Simulation summary

| compound | space group | system | observed | method | remark | result |
|---|---|---|---|---|---|---|
| tetragonal Ir-Al compound Ir15Al4 | P4/mmm | - | - | PBEsol | - | average volume per atom 14.4 Å3/atom |
| cubic Rb3GdF6 (rubidium gadolinium fluoride) | Fm-3m | - | - | PBE+U | - | lattice parameter along the a axis 9.799 Å |
| tetragonal Na2MgZnAs2 (sodium magnesium zinc arsenide) | P-4m2 | biaxially strained by -2% in the (001) plane | - | PET-MAD-S 1.6 (machine-learned potential) | without LO-TO splitting | highest phonon wavenumber at q = 0 (without LO–TO splitting) 322 cm⁻¹ |
| monoclinic In3Al3As3Bi2Sb | Cm | - | - | PBE | - | theoretical density 5.369 g cm⁻³; average nearest-neighbour interatomic distance 2.666 Å; lattice parameter along the a axis 7.618 Å; length of lattice vector b 13.20 Å; c lattice constant 7.749 Å; angle between the a and c axes of the conventional cell 109.1 deg |
| trigonal Ca2PbF6 (calcium lead fluoride) | P-3m1 | - | - | PBEsol | - | reciprocal of the direction-averaged inverse hole effective mass 4.878 m₀ |
| cubic potassium iodide | Fm-3m | P = 1.5 GPa | KI (Fm-3m) at ambient pressure: volume 44.09 Å³/atom (diffraction) | PET-OMat-S (machine-learned potential) | - | average volume per atom 41.5 Å3/atom |
| YSi2 | P6/mmm | on the lattice of YGa2 | - | LDA | - | electronic density of states near the Fermi level (within about 0.2 eV) 0.612 states/eV per atom; average electron speed at the Fermi level 6.711 10⁵ m/s |
| triclinic SbI3Cl8 | P-1 | under uniaxial strain of +1% in the [100] direction, other dimensions fixed | - | PBE+D3(BJ) | - | average nearest-neighbour interatomic distance 2.448 Å; minimum distance from I to its nearest neighbors 2.386 Å; longest I bond length in the first coordination shell 2.919 Å |
| rhombohedral LuGa2AlSe6 (lutetium gallium aluminum selenide) | R3 | - | - | r²SCAN | - | theoretical density 5.914 g cm⁻³; average nearest-neighbour interatomic distance 2.524 Å; lattice parameter along the a axis 6.628 Å; c lattice constant 18.05 Å; average Se-site bond length (4 nearest neighbors) 2.667 Å |
| BaAg2ZrTe4 | Cmm2 | at 1 GPa | - | vdW-DF-C09 | - | average volume per atom 30.8 Å3/atom |
| MgZn2O3 | P3m1 | -3% biaxial strain in the (10-10) plane | - | PBE | - | reciprocal of the direction-averaged inverse hole effective mass 0.784 m₀; energy relative to the unstrained structure 12.52 meV/atom; avg. in-plane stress (+ = tension) -5.181 GPa |
| hexagonal HfPt6Si6 (hafnium platinum silicide) | P6/mmm | P = 5 GPa | - | PBE | doubtful | electronic density of states near the Fermi level (within about 0.4 eV) 0.446 states/eV per atom |
| CdSn3O4 | P4mm | - | - | PBEsol | doubtful: it includes the strain energy of another functional's geometry | formation energy per atom -1.10 eV per atom |
| orthorhombic KLaTi2O6 (potassium lanthanum titanium oxide) | Pmm2 | uniaxial [001] strain of +1.2% | - | PBE | - | energy relative to the unstrained structure 0.157 meV/atom; uniaxial stress (tension positive) 0.633 GPa |
| monoclinic Cu-Au-Ag-In compound CuAuAg6In4 | Cm | - | - | PET-OMat-S (machine-learned potential) | - | polycrystalline shear modulus in the Voigt-Reuss-Hill approximation 17.06 GPa; E_VRH 47.47 GPa; Poisson's ratio (Voigt–Reuss–Hill average) 0.392; longitudinal acoustic velocity (polycrystalline average) 3.104 km s⁻¹; polycrystalline shear wave velocity 1.310 km s⁻¹; Debye characteristic temperature from elastic data 165.2 K |
| hexagonal WMoP2Cl2 | P-6m2 | - | - | PBE | - | electronic density of states near the Fermi level (within about 0.2 eV) 0.674 states/eV per atom |